When V<sub>2</sub>CN [No. 156] (same cell size and shape as Ta<sub>2</sub>CN) is calculated with r2SCAN, the net magnetic moment μ is 0.75 μB/atom.
We ran B3LYP on Al<sub>2</sub>Cs<sub>2</sub>As<sub>2</sub>S [No. 12] (P = 8 GPa) and found that its theoretical smallest direct gap is 3.017 eV.
We ran r²SCAN+D3(BJ)-ATM on AgRuMo<sub>6</sub> [No. 200] and found that its electronic density of states near the Fermi level (within about 0.2 eV) is 1.147 states/eV per atom.
When GaLa<sub>2</sub>MgN [No. 123] is calculated with HSE06, the incompressibility is 75 GPa.
When AgCu<sub>2</sub>Mo [No. 123] is calculated with PBEsol, the incompressibility is 177 GPa.
When AlCuTa<sub>2</sub> [No. 139] is calculated with PBEsol, the heat of formation is -0.09 eV/atom.
When AgCr4NiS8 [F-43m] (on the lattice of AgCr4NiSe8) is calculated with PBEsol (remark: doubtful), the net magnetic moment μ is 0.65 μB/atom.
We ran HSE06 on CuNiP<sub>2</sub> [No. 164] and found that its electronic density of states near the Fermi level (within about 0.2 eV) is 0.219 states/eV per atom and its average Fermi velocity is 8.575 10⁵ m/s.
When TiIrRuGe [I-4m2] is calculated with PET-OMat-S (machine-learned potential), the V/N is 14.4 Å^3/atom.
We ran r²SCAN+SOC on Ta2W2Re [I4mm] and found that its electronic density of states near the Fermi level (within about 0.2 eV) is 0.337 states/eV per atom.
When GaInCa<sub>6</sub>O<sub>2</sub> [No. 225] (P = 1 GPa) is calculated with r²SCAN+SOC, the electronic density of states near the Fermi level (within about 0.2 eV) is 0.658 states/eV per atom.
When hexagonal magnesium boron nitride (-1.5% strain applied along the [1-100] axis) is calculated with r2SCAN, the lattice parameter a is 3.502 Å, the unit-cell parameter c is 16.03 Å, the D<sub>calc</sub> is 2.425 g cm⁻³, the average nearest-neighbor distance ⟨d<sub>NN</sub>⟩ is 1.737 Å, the minimum distance from N to its nearest neighbors is 1.339 Å and the distance from nitrogen to the furthest atom in its first coordination sphere is 2.041 Å. As measured, Mg3BN3 (hexagonal, Mg3BN3(I), low-pressure phase, P63/mmc) has a density of 2.39 g/cm³. As measured, unstrained Mg3BN3 (P63/mmc) has a = 3.545, c = 16.035 Å (diffraction).
When FrLiZnTeSe [C2221] is calculated with PBEsol, the heat of formation is -0.94 eV/atom.
We ran PBEsol on GaInTe<sub>2</sub> [No. 166] and found that its phonon-induced electrical resistivity parallel to the basal plane at 300 K is 18.27 μΩ cm, its e-ph resistivity at 300 K (I ∥ c) is 19.03 μΩ cm, its electron-phonon coupling constant λ is 0.625 and its 300 K electron mean free path is 6.632 nm.
We ran SCAN+rVV10 on HAlO<sub>2</sub> [No. 160] and found that its theoretical VBM–CBM gap is 6.69 eV.
When VMo<sub>2</sub>C<sub>2</sub> [No. 166] is calculated with r2SCAN, the heat of formation is -0.30 eV/atom.